PBEsol+DMFT predicts that Nb2GaC MAX phase (P63/mmc) has a highest long-lived on-site d-electron moment in the paramagnetic (PM) phase of 0.093 μB, a highest instantaneous on-site magnetic moment of the d electrons of 1.695 μB and a quasiparticle mass enhancement of 1.082.

HSE06 gives CaSrNI (R3m) a calculated band gap of 3.10 eV.

HSE06 gives AgPdZr (P4/nmm) a calculated band gap of 0.00 eV.

r2SCAN gives RhRbS2 (R-3m) (using the KRhS2 cell parameters) a calculated lowest direct bandgap of 1.518 eV.

PBEsol gives RhLaSiN (P4/nmm) a mean atomic volume of 16.1 Å³/atom.

PET-OMat-S (machine-learned potential) predicts that Mo2TiTa (Cmmm) has an arithmetic mean of the Voigt and Reuss shear moduli of 45.69 GPa, an isotropic Young's modulus in the Voigt–Reuss–Hill (VRH) scheme of 127.0 GPa, a Voigt-Reuss-Hill Poisson ratio ν_VRH of 0.389, an isotropic aggregate VP of 4.874 km s⁻¹, a transverse wave speed cT in a polycrystalline solid of 2.075 km s⁻¹ and a θD^el of 274.5 K.

PBEsol predicts that CuSO4 (I-4) (using the AgSO4 cell parameters) has a largest single-site spin moment (m_max) of 0.630 μB. When unstrained CuSO4 (Pnma) is measured, the ordered moment is 0.83 μB (for Cu, 4.2 K).

PBEsol gives beta-SrBr2 (Fm-3m) a highest phonon frequency at q = 0 for the cell used in the calculation of 113.2 cm^-1.

r2SCAN gives SnAgAuBaGe (C2) (remark: without LO-TO splitting) a highest optical phonon frequency at Γ of 166 cm^-1.

r2SCAN gives PdZrP (P-62m) (remark: doubtful) a ρ(300 K) of 147.6 uOhm cm.

HSE06+D3(BJ) gives P (Amm2) (under biaxial strain of +2% in the (001) plane, other dimensions fixed) a calculated lowest direct bandgap of 1.752 eV. In the lab, unstrained P (black phosphorus, Cmce) shows a band gap of 0.3 eV (direct).

PBEsol predicts that Al3PdTaTi (Amm2) has a formation energy of -0.47 eV atom⁻¹.

HSE06 gives wurtzite CdTe (under biaxial strain of +3% in the (11-20) plane, other dimensions fixed) (remark: without LO-TO splitting) a highest optical phonon frequency at Γ of 125 cm^-1. Experiment gives unstrained CdTe (F-43m) a highest zone-centre phonon of 141 cm⁻¹ (Raman scattering).

LDA+SOC predicts that Pb2Pt (Fm-3m) (remark: without LO-TO splitting) has a highest optical phonon frequency at Γ of 109 cm^-1.

LAK gives Ga6As5Sb (P3m1) an average electron effective mass of 0.08 m₀.

LDA predicts that PdIn2F6 (Fm-3m) has a mean atomic volume of 15.3 Å³/atom.

PBEsol predicts that Al2GaSbAs2 (Imm2) has a K0 of 64 GPa.

GLLB-SC predicts that Mg2CaSb2 (P-3m1) (P = 6 GPa) has a calculated band gap of 1.32 eV.

HSE06 predicts that KRhTe2 (P-3m1) has a calculated lowest direct bandgap of 1.510 eV.

PET-MAD-S 1.6 (machine-learned potential) predicts that TaRhSn (F-43m) (+3% biaxial strain in the (001) plane) has a mean atomic volume of 20.1 Å³/atom.

r2SCAN+SOC gives ordered In0.5GaAl0.5NAs (Pm) (P = 2 GPa) a DOS near EF (about ±0.2 eV) of 0.117 states/eV per atom.

DSH gives CdSb2PbO6 (R3) a calculated lowest direct bandgap of 3.455 eV.

OFR2 predicts that Co2W (Immm) has a mean atomic volume of 11.9 Å³/atom.

r2SCAN+D3(BJ) gives ZnN2F2 (C2/m) (remark: without LO-TO splitting) a highest optical phonon frequency at Γ of 2422 cm^-1.

PET-OMat-S (machine-learned potential) predicts that MgO (under uniaxial strain of +1% in the [111] direction) has a mean atomic volume of 9.7 Å³/atom. Experiment gives unstrained MgO (Fm-3m) a volume of 9.28 Å³/atom (77 K, diffraction).

HSE06 predicts that GaIn3LuN5 (R3m) has a calculated lowest direct bandgap of 1.239 eV.

MACE-MPA-0+D3(BJ) (machine-learned potential) gives Mg4S5O3 (R3) a K0 of 77 GPa.

PBEsol gives ordered MgSe0.4Te0.6 (I-4m2) a calculated band gap of 2.12 eV.

rVV10 gives Bi3SbS4Br4 (P1) ((100)-plane biaxial strain: +1.2%) (remark: without LO-TO splitting) a highest optical phonon frequency at Γ of 292 cm^-1.

SevenNet-l3i5 (machine-learned potential) gives Mg2GeO4 (Imma) a lowest optical phonon frequency at Γ (imaginary shown as negative) of 148.3 cm^-1.

HSE06 gives Ni2CuPt3Nb6 (C2/m) (P = 20 GPa) a DOS near EF (about ±0.4 eV) of 0.439 states/eV per atom.

PBEsol predicts that Pd2Ge (P4/nmm) has a phonon-limited in-plane resistivity ρab at 300 K of 27.68 uOhm cm, a c-axis ρe-ph at 300 K of 43.85 uOhm cm, a total EPC strength λ of 0.289 and a mean free path of electrons at 300 K of 12.50 nm.